{"compound": "sinoite (disilicon dinitride oxide)", "system": "uniaxial strain ∥ [100]: -2%", "method": "HSE06@PBE", "calculated E_g^dir [eV]": 6.541}
{"compound": "Si4Sb3Br3", "space_group": "P2_1/m, monoclinic", "system": "same cell size and shape as Ge4Sb3Br3", "method": "rev-vdW-DF2", "avg. NN distance r_NN [Å]": 2.511, "mean radius of the first coordination shell around the silicon site [Å]": 2.733}
{"compound": "VTiP2", "space_group": "Imm2, orthorhombic", "method": "DFT (PBE)", "electronic DOS in a window of about ±0.2 eV centered on the Fermi energy [states/eV per atom]": 0.915, "mean Fermi speed [10⁵ m/s]": 1.800, "electron spin polarization in an energy window around E_F [%]": -18.72, "max. atomic spin moment m_s [μB]": 0.164}
{"compound": "cesium sodium indium chloride", "space_group": "Fm-3m, cubic", "method": "DFT (PBE)", "ε(0)": 9.3}
{"compound": "ZrSi2N4", "space_group": "Pm, monoclinic", "system": "uniaxial strain ∥ [010]: -2.4%", "method": "DFT-LDA", "remark": "doubtful", "harmonic average of the effective mass of holes over crystal directions [m_e]": 1.386}
{"compound": "Cr2Ca2O5", "space_group": "Pbam, orthorhombic", "system": "(001) in-plane biaxial strain of +2%, no out-of-plane cell relaxation", "method": "DFT (r2SCAN)", "remark": "not the ground state", "net spin moment [μB/atom]": 0.67}
{"compound": "ordered K0.5Na0.5AlTe2", "space_group": "I422, tetragonal", "system": "uniaxial strain ∥ [001]: -1.5%", "method": "DFT (PBEsol)", "volume per atom [Å3/atom]": 29.3}
{"compound": "Rb2GeSe3", "space_group": "C2/m", "system": "+3% biaxial strain in the (001) plane", "method": "PET-OMat-S (machine-learned potential)", "volume per atom [Å3/atom]": 38.3, "expt.": "unstrained Rb2GeSe3 (C2/m): volume 33.99 Å³/atom (diffraction)"}
{"compound": "Nb2CS MAX phase", "method": "DFT (PBEsol)", "volume per atom [Å3/atom]": 13.3}
{"compound": "GeBiGaSe4", "space_group": "I-4m2, tetragonal", "method": "DFT (PBE)", "calculated density [g cm⁻³]": 6.215, "avg. NN distance r_NN [Å]": 2.741, "lattice parameter along the a axis [Å]": 5.720, "cell length c [Å]": 10.90, "mean radius of the first coordination shell around the selenium site [Å]": 2.834}
{"compound": "theta-alumina", "system": "under biaxial strain of -1% in the (001) plane", "method": "SevenNet-0+D3(BJ) (machine-learned potential)", "elastic strain energy [meV per atom]": 2.035, "mean in-plane normal stress in the tension-positive convention [GPa]": -3.433}
{"compound": "Al3ScO6", "space_group": "R32, rhombohedral", "system": "R32 ordered phase, 50% dissimilar pairs", "method": "SevenNet-0 (machine-learned potential)", "bulk elastic modulus [GPa]": 214}